Calculated properties

Pd3P2S8 in P-3m1 by r²SCAN+rVV10 => cohesive energy 3.84 eV per atom
Cu2Sb in P4/nmm by PBEsol => volume 16 Å³ per atom; vs measured: volume 16.28 Å³/atom (diffraction)
chalcopyrite CdSiAs2 in I-42d, on the r2SCAN structure by HSE06 (remark: on the structure from r²SCAN, of the electrons alone, at long wavelengths) => refractive index 3.26, birefringence 0.0200
nickel orthosilicate spinel by PBE => bulk modulus 198 GPa; vs measured: bulk modulus 214 GPa (spinel (γ), 298 K, isothermal, K0' set to 4.0, X-ray diffraction)
antifluorite sodium sulphide by r2SCAN => lattice constant a 6.497 Å; vs measured: a = 6.539 Å (antifluorite)
Co2SiO4 in Pnma by r²SCANh => elastic constant C33 315 GPa, elastic constant C44 69.5 GPa, elastic constant C66 55.3 GPa
B2 CoHf in Pm-3m, No. 221 by BEEF-vdW => lattice constant a 3.173 Å; vs measured: a = 3.164 Å (CsCl type)
B20 cobalt monosilicide in P2_13, No. 198 by LAK => volume 11 Å³ per atom
haydeeite (Cu3MgO6H6Cl2) by vdW-DF2 => calculated band gap 0.6 eV
Bi2O2Se (bismuth oxyselenide) in I4/mmm, No. 139 by r²SCANh => calculated band gap 1.3 eV
tetragonal bismuth chloride oxide in P4/nmm, No. 129, structure from r2SCAN with the rVV10 vdW correction by evGW0 => calculated least direct gap 4.49 eV; vs measured: smallest direct gap 3.5 eV (298 K, optical absorption)
Rb4GeP4S12 in C2/c, No. 15 by HSE06+D3 => calculated band gap 3.1 eV; vs measured: Rb4GeP4S12 (monoclinic): band gap 3.0 eV
β-uranium(VI) oxide by HSE06 => calculated least direct gap 3.36 eV; vs measured: band gap 2.17 eV (experimental value quoted from Idriss)
Cr5B3 in I4/mcm, No. 140 by HSEsol => formation energy 0.0 eV per atom; vs measured: formation enthalpy -248.9 kJ/mol (tetragonal, 298 K)
paramelaconite (Cu4O3) by PBEsol => volume 12 Å³ per atom; vs measured: volume 12.09 Å³/atom (diffraction)
ScCo2 in Fd-3m by LAK => formation energy -0.2 eV per atom; vs measured: formation enthalpy -97.49 kJ/mol (powder, direct synthesis calorimetry)
delafossite silver indium oxide by SCAN => lattice constant a 3.279 Å, lattice constant c 18.879 Å; vs measured: a = 3.277, c = 18.878 Å (diffraction)
CrF3 (chromium(III) fluoride) in R-3c, No. 167 by LAK => spin moment of Cr 2.41 μB; vs measured: ordered moment 3 μB (for Cr, 4.2 K)
scheelite calcium tungstate by B3LYP => bulk modulus 75 GPa; vs measured: bulk modulus 74 GPa (scheelite, powder, ADXRD in diamond-anvil cell)
indium antimonide-I by r²SCAN+D4 => formation energy -0.2 eV per atom; vs measured: formation enthalpy -31.13 kJ/mol (298 K)
full-Heusler TiRu2Ge by HSE06+D3 => calculated least direct gap 0.97 eV
cubic rubidium borohydride in F-43m, No. 216 by HSE06+D3 => volume 13 Å³ per atom
monazite-type lead chromate by HSE06+D3 (remark: D3 may have made this false) => bulk modulus 48 GPa; vs measured: bulk modulus 57 GPa (powder, 295 K, X-ray diffraction in a diamond cell)
Mn2ZnAs2 in P-3m1 by BLYP => volume 23 Å³ per atom; vs measured: volume 19.13 Å³/atom (diffraction)
chalcopyrite copper gallium telluride in I-42d, No. 122, structure from r2SCAN with the rVV10 vdW correction by r²SCAN0 => calculated least direct gap 2.24 eV; vs measured: band gap 1.23 eV (chalcopyrite)
uvarovite (Cr2Ca3Si3O12) by PBEsol => volume 11 Å³ per atom; vs measured: volume 10.79 Å³/atom (diffraction)
griceite (lithium fluoride) by r²SCAN+D3 => bulk modulus 82 GPa; vs measured: bulk modulus 67 GPa (298 K)
CrCl2 (chromium(II) chloride) in Pnnm, No. 58 by LDA => formation energy -1.0 eV per atom; vs measured: formation enthalpy -395 kJ/mol, or -1.36 eV/atom (298 K)
α-bismuth triborate in C2, No. 5 by PBEsol, Reuss's bound, as under hydrostatic pressure => bulk modulus 22 GPa; vs measured: bulk modulus 38 GPa (high-pressure powder XRD)
cubic indium arsenide in F-43m, No. 216, structure from r2SCAN with the rVV10 vdW correction by HSE06 (remark: on the structure from r²SCAN+rVV10, of the electrons alone, at long wavelengths) => refractive index 3.46, birefringence 0.000; vs measured: refractive index 3.5 (zincblende, 298 K)
chrysoberyl (beryllium aluminate) by r²SCAN+D3 (remark: of the electrons alone, at long wavelengths) => refractive index 1.73, birefringence 0.00683; vs measured: refractive index 1.745 (chrysoberyl, at 589 nm), size of the birefringence 0.009 (chrysoberyl, single crystal, approximate)
rock-salt VN in Fm-3m by vdW-DF-cx => lattice constant a 4.084 Å; vs measured: a = 4.129 Å (fcc)